KPrTe$_4$ in P4/nbm, tetragonal / PBEsol / volume per atom 33.9 Å³/atom; vs lab value: volume = 34.89 Å³/atom (diffraction)